DFT results

ordered In0.5Ga0.5As (No. 33)
functional: r2SCAN+rVV10
atomic volume: 25.1 A^3/atom

LaSmO3 (lanthanum samarium oxide) (No. 164)
functional: r2SCANh
remark: 4f levels left out
computed minimum direct band gap: 5.19 eV

Pd2GaSn3 intermetallic (No. 54)
functional: DFT (r2SCAN)
formation energy from the elements: -0.34 eV per atom

2H-niobium(IV) sulfide (No. 194), (0001) surface
functional: RPBE
DFT-RPBE adsorption energy E_ads of H: -0.05 eV

CsCl-type PtSc
functional: DFT (r2SCAN)
net spin moment: 0.00 μB/atom

BaAl3Si (barium aluminum silicide) (No. 123)
functional: DFT (r2SCAN)
incompressibility: 47 GPa

AlSbO4 (I41md)
functional: DFT (r2SCAN)
G: 131 GPa
Young's modulus: 328 GPa

Ag3RhF6 (C2/m)
functional: DFT (r2SCAN)
formation energy from the elements: -1.46 eV per atom

WZr15O9N16 (No. 146), (3-1-21) surface
functional: DFT (r2SCAN)
remark: may be polar
surface formation energy: 1.83 J m-2

C15 Fe2Sc
functional: DFT (r2SCAN)
G: 65 GPa
Young's modulus: 164 GPa

Sr2FeHfO6 (strontium iron hafnium oxide) (No. 12)
functional: hybrid DFT (HSE06)
computed minimum direct band gap: 1.00 eV

Sc35BaAs25S10 (No. 47)
functional: DFT (r2SCAN)
formation energy from the elements: -1.72 eV per atom

ordered Ba2Sn0.5Ge0.5 (No. 11)
functional: DFT (r2SCAN)
net spin moment: 0.00 μB/atom

Ti6NiPd intermetallic (No. 200), neutral Ni-site vacancy (VNi)
functional: DFT (r2SCAN)
total magnetic moment difference (cell with one vacancy minus perfect cell): 0.00 Bohr magnetons

OsBeSi (osmium beryllium silicide) (No. 43)
functional: DFT (r2SCAN)
incompressibility: 256 GPa

Cu24Al7As (copper aluminum arsenide) (No. 221), (110) surface
functional: DFT (r2SCAN)
surface formation energy: 1.65 J m-2

Li2Ni5O6 (P-3m1)
functional: r2SCANh
computed VBM–CBM gap: 4.09 eV

K2AlH5 (potassium aluminum hydride) (No. 123)
functional: HSEsol
atomic volume: 15.0 A^3/atom

La2Se2S (No. 62)
functional: r2SCAN+rVV10
formation energy from the elements: -2.39 eV per atom

L10 IrMn (No. 123)
functional: DFT (r2SCAN)
largest site-resolved magnetic moment: 3.42 Bohr magnetons
magnetization: 0.00 T
absolute DOS spin polarization at E_F: 0.00 %
ferromagnetic stabilization energy relative to the lowest competing magnetic order: -185 meV per magnetic atom

CuAu3 intermetallic (No. 139)
functional: DFT (r2SCAN)
atomic volume: 16.1 A^3/atom
measured: CuAu3 (Pm-3m): volume 15.58 Å³/atom (diffraction)

AlPS (Pnma)
functional: DFT (r2SCAN)
incompressibility: 32 GPa

NaMnAs (sodium manganese arsenide) (No. 129)
functional: DFT (r2SCAN)
atomic volume: 20.5 A^3/atom
measured: volume 20.87 Å³/atom (diffraction)

ordered PtGe0.5Si0.5 (No. 14)
functional: DFT (r2SCAN)
formation energy from the elements: -0.59 eV per atom

AlLiGeSiN4 (No. 82), Li-site Mg (MgLi)
functional: a hydrogen-like model (on r2SCAN's band mass)
remark: a hydrogen-like estimate
impurity donor depth below the bottom of the conduction band with the HSE06 hybrid functional: 0.11 eV
deepest defect level from the nearest band edge (HSE06): 0.11 eV

CdSiN2 (No. 33)
functional: r2SCAN+rVV10
crystal density: 5.94 g cm⁻³
E_hull (compound itself excluded from the hull): -3 meV/atom
energy of cohesion: 4.73 eV per atom

ZnMgSeS (No. 156), (11-20) surface
functional: DFT (r2SCAN)
VBM depth below vacuum: 6.18 eV

Zn7GeS12H12Cl2F2 (No. 1)
functional: DFT (r2SCAN)
net spin moment: 0.00 μB/atom

GdNb2O6 (gadolinium niobium oxide) (No. 2)
functional: r2SCAN+rVV10
net spin moment: 0.00 μB/atom

LuMnN (lutetium manganese nitride) (No. 129)
functional: DFT (r2SCAN)
computed VBM–CBM gap: 0.00 eV

Ni12Zn3Si (nickel zinc silicide) (No. 229)
functional: DFT (r2SCAN)
G: 85 GPa
Young's modulus: 224 GPa

CsSm2CuSe4 (cesium samarium copper selenide) (No. 63), (130) surface
functional: r2SCAN+rVV10
remark: 4f levels left out
VBM depth below vacuum: 4.36 eV